Calculated properties

When Ag3PO4 (P-43n) is measured, the volume is 13.68 Å³/atom (diffraction). We ran r2SCAN meta-GGA on Ag3PO4 in P-43n and found that its volume is 13.6 Å³/atom.